SevenNet-0 (machine-learned potential) predicts that InGaAl2O6 in Cm (-2% axial strain in the [100] direction) has a V/N of 11 Å³ per atom. WC predicts that Pb2BiNbO6 in P4/mmm has a V/N of 15 Å³ per atom. PET-OMAD-S (machine-learned potential) predicts that Cs2PbBrI5 in I4mm has a V/N of 42 Å³ per atom. vdW-DF2 predicts that zinc blende MgO has a V/N of 13 Å³ per atom. In experiments on MgO (Fm-3m), the volume is 9.34 Å³/atom (300 K, diffraction). r2SCAN+rVV10 gives 2H-MoTe2 a V/N of 26 Å³ per atom. Measurements on MoTe2 (P63/mmc) find a volume of 24.96 Å³/atom (diffraction). PBEsol gives LaCeO3 in P3m1 (+0.8% equibiaxial strain in (0001)) a V/N of 16 Å³ per atom. PBEsol gives ScAlB2N4 in Pm (-1% axial strain in the [001] direction) a V/N of 8 Å³ per atom. SevenNet-0+D3(BJ) (machine-learned potential) predicts that LuAlO3 in I4/mcm has a V/N of 10 Å³ per atom. PBE gives CsRbF2 in P4/mmm a V/N of 27 Å³ per atom. PBEsol gives rutile MoO2 in P42/mnm a V/N of 11 Å³ per atom. Experiment gives it a volume of 11.02 Å³/atom (diffraction). PET-OMat-S (machine-learned potential) gives Sc2AsPO8 in I-4m2 (-0.75% equibiaxial strain in (001)) a V/N of 11 Å³ per atom. MACE-MPA-0 (machine-learned potential) gives Ga2AlPAs2 in P3m1 (-1% equibiaxial strain in (0001)) a V/N of 22 Å³ per atom. MEAM (force field) gives Fe4Co in Fmmm (+3% uniaxial strain along [100]) a V/N of 12 Å³ per atom. PBE gives Ga5AlN6 in R3 a V/N of 12 Å³ per atom. Tersoff (force field) gives CSi3 in P-4m2 (P = 3 GPa) a V/N of 14 Å³ per atom. GFN1-xTB (tight binding) gives Bi3Se4 in R-3m a V/N of 26 Å³ per atom. Measurements on Bi3Se4 (R-3m) find a volume of 29.67 Å³/atom (diffraction). PBEsol gives Zr2Mo2C3Si in P6_3mc (-2% axial strain in the [0001] direction) a V/N of 12 Å³ per atom. r2SCAN gives Sn4C3Ge in P-4m2 a V/N of 19 Å³ per atom. PBE+U gives La2NiVO6 in P2_1/c a V/N of 12 Å³ per atom. PBE predicts that NiRu in R-3m has a V/N of 13 Å³ per atom. LDA gives MgZn2O3 in P3m1 a V/N of 11 Å³ per atom. PBEsol gives AuCu5Sn6 in P-3m1 a V/N of 19 Å³ per atom. rVV10 predicts that h-BN in P6_3/mmc has a V/N of 9 Å³ per atom. In experiments on it, the volume is 9.04 Å³/atom (diffraction). r2SCAN gives alpha-Th (I4/mmm symmetry prior to optimization) a V/N of 32 Å³ per atom. As measured, Th (Fm-3m) has a volume of 32.86 Å³/atom (diffraction).